Computed values

At the r²SCAN+D4 level, Ga4Te3Se3 in P1 (at a pressure of 8 GPa) shows a theoretical direct band gap of 1.310 eV.
According to rVV10, CaMnBr4Cl2 in C2 has a total magnetic moment per atom of 0.4 μ_B/atom.
At the AM05 level, BaCaMo4O8 in Amm2 (+3.6% uniaxial strain along [001]) shows a near-Fermi-level density of states (DOS, window half-width ≈ 0.4 eV) of 0.320 states/eV per atom.
At the PBEsol level, In2ScYN4 in R-3m shows a Debye temperature ΘD from the average sound velocity of 530.2 K.
At the HSE06 level, ZrHf3 in Pm-3m shows a theoretical band gap of 0.0 eV.
According to r²SCAN+D3(BJ), CuAlS2 in Pm (at 0.5 GPa) (remark: without LO-TO splitting) has a maximum zone-center phonon frequency (no LO-TO splitting) of 433 cm-1. Measurements on CuAlS2 (I-42d) at ambient pressure find a highest zone-centre phonon of 446 cm⁻¹ (single crystal, 300 K, Raman scattering).
According to HSE06, Y2O2Te (yttrium oxytelluride) in I4/mmm (under biaxial strain of +1.6% in the (110) plane) has a theoretical direct band gap of 2.997 eV.
According to r²SCAN, Cd2GeSiAs4 in I-4 (at a pressure of 3 GPa) (remark: without LO-TO splitting) has a maximum zone-center phonon frequency (no LO-TO splitting) of 397 cm-1.
According to HISS, CaMn2P2 in P-3m1 has a largest single-site spin moment (m_max) of 4.572 Bohr magnetons. Measurements on it find an ordered moment of 4.2 μB (single crystal, for Mn, 6 K, single-crystal neutron diffraction).
At the PBEsol level, Zn4MgS3Te2 in I-4m2 shows a C13 of 49.61 GPa, a C33 of 81.57 GPa, a C44 of 22.18 GPa, a Poisson's ratio (Voigt–Reuss–Hill average) of 0.340, a longitudinal sound speed in the polycrystalline material of 4.439 km s⁻¹ and a polycrystalline transverse sound velocity of 2.188 km s⁻¹.
At the PBEsol level, PbAgAsO4 in P-1 shows a formation energy from the elements of -1.1 eV/atom.
According to SevenNet-l3i5 (machine-learned potential), L12 TiPd3 in Pm-3m has a min. optical phonon freq. at Γ (imag. as negative) of 48.81 cm-1.
According to r²SCAN, Sc4C3 in I-43d has a unit-cell edge length a of 7.203 angstrom, a crystal density of 3.837 g cm⁻³, a mean nearest-neighbor separation of 2.251 angstrom and an average bond length from C to its 4 closest atoms of 2.251 angstrom. Experimentally, Sc4C3 (I-43d) has a = 7.207 Å.
At the HISS level, SnCuRhHf in F-43m shows a min. optical phonon freq. at Γ (imag. as negative) of 110.6 cm-1.
According to r²SCAN, TaNbPt2Pd8 in C2/m (+1.5% uniaxial strain along [100]) has a longest center-to-vertex distance in the Pt coordination polyhedron of 2.810 angstrom and a ⟨ε⊥⟩ of -0.559 %.
At the SevenNet-l3i5 (machine-learned potential) level, Sc6O in P-31m (-1.5% strain applied along the [0001] axis) shows a min. optical phonon freq. at Γ (imag. as negative) of 127.6 cm-1.
At the BEEF-vdW level, Cu2In in R3m (on the lattice of Ag2In) (remark: doubtful) shows a mean Fermi speed of 9.227 10⁵ m/s.
According to PBEsol, MnPd8 in I4/mmm has a total magnetic moment per atom of 0.6 μ_B/atom.
At the PBEsol level, Cu2RhTa in I-4m2 shows a unit-cell edge length a of 3.740 angstrom, a cell length c of 7.647 angstrom, a crystal density of 12.76 g cm⁻³ and a mean nearest-neighbor separation of 2.645 angstrom.
At the GFN1-xTB (tight binding) level, B4NP2As in Cm (remark: without LO-TO splitting) shows a maximum zone-center phonon frequency (no LO-TO splitting) of 865 cm-1.
At the r²SCAN level, Co2SbAsSe2 in P2_1 (keeping the Co2SbAsS2 lattice) shows a min. optical phonon freq. at Γ (imag. as negative) of 122.0 cm-1.
According to SOGGA11, Na2SrSiO4 in I-42m (remark: doubtful: it relaxed to a cell whose proportions differ from the given one's by over 8%) has an electron effective mass of 0.55 m_e.
At the PBEsol level, Bi2CuF8 in C2/m shows a largest single-site spin moment (m_max) of 0.716 Bohr magnetons.
According to rMS-RPBEl, Al4Ir6VTa in I4/mmm has a theoretical band gap of 0.0 eV.
At the HSE06 level, AuZr7 in P4/mmm shows a near-Fermi-level density of states (DOS, window half-width ≈ 0.2 eV) of 1.014 states/eV per atom.
At the HSE06 level, La6InAgZn4 in I4/mmm (-2.4% uniaxial strain along [001]) shows a near-Fermi-level density of states (DOS, window half-width ≈ 0.4 eV) of 0.805 states/eV per atom.
At the WC level, CuMgBaAs2 in I-4m2 shows a near-Fermi-level density of states (DOS, window half-width ≈ 0.2 eV) of 0.478 states/eV per atom.
At the PBEsol+SOC level, YNi2Al in P63/mmc (on the lattice of ScNi2Al) shows a theoretical band gap of 0.0 eV.
According to BEEF-vdW, AlFeMnW in F-43m has a min. optical phonon freq. at Γ (imag. as negative) of 184.3 cm-1.
At the r²SCAN level, AgCuSiSe3 in P2_1 shows a harmonic average of the effective mass of holes over crystal directions of 0.824 m_e, a highest Gamma-point phonon wavenumber of the calculated cell of 436.4 cm-1 and an energy relative to the composition-weighted average of Cu2SiSe3 and Ag2SiSe3 in their Cmc21 forms of 2.964 meV per atom.
According to vdW-DF2, Cs3SO4F in P-43m has a shear modulus (VRH average) of 12.96 GPa, a Hill-averaged Young's modulus of 34.35 GPa, a C11 of 49.03 GPa, a C12 of 24.69 GPa and a C44 of 13.51 GPa.
According to PBEsol, Nb2Re3 in C2/m has a near-Fermi-level density of states (DOS, window half-width ≈ 0.2 eV) of 0.773 states/eV per atom, a shear modulus (VRH average) of 129.8 GPa, a Hill-averaged Young's modulus of 340.3 GPa, a Poisson's ratio (Voigt–Reuss–Hill average) of 0.311, a longitudinal sound speed in the polycrystalline material of 5.464 km s⁻¹ and a polycrystalline transverse sound velocity of 2.862 km s⁻¹.